{"formula": "Lu4B3C4", "sg": "P-1, no. 2", "xc": "r2SCAN", "ratio of absorption cross-section to particle volume for a small sphere suspended in water at wavelengths of 400 to 700 nm [μm²/μm³]": 15, "ratio of absorption cross-section to particle volume for a small sphere suspended in water at wavelengths of 700 to 1350 nm [μm²/μm³]": 12}
{"formula": "MnCr3P6O24", "sg": "P1, no. 1", "xc": "HSE06", "largest unsigned sphere-projected magnetic moment among manganese sites [μ_B]": 2.60, "largest unsigned sphere-projected magnetic moment among chromium sites [μ_B]": 1.70, "largest unsigned sphere-projected magnetic moment among oxygen sites [μ_B]": 0.10}
{"formula": "GaInPt5", "sg": "P4/mmm, no. 123", "xc": "r2SCAN", "Pt 5d orbital occupancy per atom": 9.0, "barycentre of the filled part of the Pt 5d band referenced to the Fermi energy [eV]": -2.87, "In 5s orbital occupancy per atom": 1.1, "barycentre of the filled part of the In 5s band referenced to the Fermi energy [eV]": -6.72, "In 5p orbital occupancy per atom": 2.1, "barycentre of the filled part of the In 5p band referenced to the Fermi energy [eV]": -4.49}
{"formula": "Rb4PuO5", "sg": "I4/m", "xc": "r2SCAN+U", "⟨q_Bader⟩(Rb) [e]": 0.84, "⟨q_Bader⟩(Pu) [e]": 2.60, "⟨q_Bader⟩(O) [e]": -1.19}
{"formula": "NpTh2N5", "sg": "C2/c, no. 15", "xc": "r2SCAN", "Np 5f orbital occupancy per atom": 3.8, "neptunium 5f band centre (filled states only, valence band top at zero) [eV]": -1.73, "N 2p orbital occupancy per atom": 3.7, "nitrogen 2p band centre (filled states only, valence band top at zero) [eV]": -2.21}
{"formula": "hexagonal nickel selenide", "lab value": "volume 15.55 Å³/atom (diffraction)", "xc": "r2SCAN", "average volume per atom [Å3/atom]": 16.1}
{"formula": "VMgSiO5", "sg": "Cc, no. 9", "xc": "r2SCAN+U shifted to the HSE06 gap", "n(589 nm) nearly ⊥ bc": 1.88, "index of refraction along b at a wavelength of 589 nm": 1.90, "n (λ = 589 nm, E at 7° to c)": 2.10}
{"formula": "CaVSb2O8", "sg": "Cmmm", "xc": "r2SCAN+U", "average volume per atom [Å3/atom]": 11.8}
{"formula": "Ti3Mn2S8", "sg": "C2/m, no. 12", "xc": "r2SCAN", "mean Bader atomic volume of manganese [Å3]": 11.4, "mean Bader atomic volume of titanium [Å3]": 8.9, "mean Bader atomic volume of sulfur [Å3]": 24.8}
{"formula": "BaBiF7", "sg": "Pa-3", "xc": "r2SCAN", "⟨q_Bader⟩(Ba) [e]": 1.79, "⟨q_Bader⟩(Bi) [e]": 3.02, "⟨q_Bader⟩(F) [e]": -0.69}
{"formula": "TaAm3O6", "sg": "P21/c, no. 14", "xc": "r2SCAN", "density of states effective mass for electrons [m0]": 12, "N_c at 300 K [cm^-3]": 1.1e+21, "splitting between the lowest CB and the next like-spin CB [eV]": 0.00, "separation between the spin-up and spin-down conduction band minima [eV]": 0.90, "m_h* [m0]": 19, "density of states effective mass of holes [m0]": 16}
{"formula": "ScNi4Zn8", "sg": "I4/mmm", "xc": "r2SCAN", "ε_2 at 3 eV excluding the intraband (Drude) term": 16, "ε_2 at 5 eV excluding the intraband (Drude) term": 6.3}
{"formula": "Al3CoSc2", "sg": "P63/mmc, no. 194", "xc": "r2SCAN", "unscreened Drude plasma frequency ħω_p [eV]": 1.87, "smallest principal Drude plasma energy ħω_p [eV]": 1.62, "lowest plasmon frequency [eV]": 16.20, "quasi-static Q_LSPR (−ε_1/ε_2) at 633 nm": 0.02, "total solar absorptance of an opaque surface [%]": 43, "light transmittance τ_v of a 10 nm layer [%]": 21}
{"formula": "Sn8Bi", "sg": "I4/mmm", "xc": "r2SCAN", "DOS at the Fermi level [per eV per atom]": 0.50}
{"formula": "Sr3Pd2Sn7", "sg": "Cmmm", "xc": "r2SCAN", "unscreened Drude plasma frequency ħω_p [eV]": 4.45, "smallest principal Drude plasma energy ħω_p [eV]": 2.80, "lowest plasmon frequency [eV]": 12.10, "quasi-static Q_LSPR (−ε_1/ε_2) at 633 nm": 0.36, "total solar absorptance of an opaque surface [%]": 37, "light transmittance τ_v of a 10 nm layer [%]": 30}
{"formula": "SnNi2Tb2", "sg": "P4/mbm, no. 127", "xc": "r2SCAN", "Tb 5d orbital occupancy per atom": 2.3, "barycentre of the filled part of the Tb 5d band referenced to the Fermi energy [eV]": -2.37, "Ni 3d orbital occupancy per atom": 8.9, "barycentre of the filled part of the Ni 3d band referenced to the Fermi energy [eV]": -1.76, "Sn 5s orbital occupancy per atom": 1.4, "barycentre of the filled part of the Sn 5s band referenced to the Fermi energy [eV]": -7.82}